Na6MnS4 (P63mc): calculated and measured properties

Volume
- calculated, r2SCAN: 21.85 Å³/atom
- expt.: 22.37 Å³/atom (diffraction)
- expt.: 22.14 Å³/atom (diffraction)